r²SCAN+rVV10 run on GeHf3O8 (C2), +3.38% shear strain between [001] and [010] (remark: doubtful) finished: harmonic average of the effective mass of holes over crystal directions = 2.062 m0
PET-OMat-S (machine-learned potential) run on manganese cobalt gallium nitride (Mn3Co3Ga2N2) (Pmmm) finished: ΔH_f = -0.27 eV/atom
DFT (PBE) run on beta-Si3N4, [11-20] axis strained uniaxially by +4.5% finished: average volume per atom = 10.8 Å³/atom; vs observed: unstrained Si3N4 (P63/m): volume 10.42 Å³/atom (diffraction)
MACE-MPA-0 (machine-learned potential) run on Ir6GeSi2 (P-62m) finished: ΔH_f = -0.20 eV/atom
SCAN run on H2Mg2SiO5 (Imm2), +1% biaxial strain in the (001) plane finished: harmonic average of the effective mass of holes over crystal directions = 6.431 m0
DFT (LDA) run on VMoSe3S (P3m1), under 3 GPa finished: net magnetic moment μ = 0.00 Bohr magnetons per atom
DFT (LDA) run on aluminum gallium arsenide (AlGaAs2) (P-4m2), at the lattice parameters of AlGaP2 finished: calculated smallest direct gap = 1.390 eV
DFT (r2SCAN) run on Zr6FeTe2 (P-62m) finished: density of states within about 0.2 eV of the Fermi energy = 0.794 states/eV per atom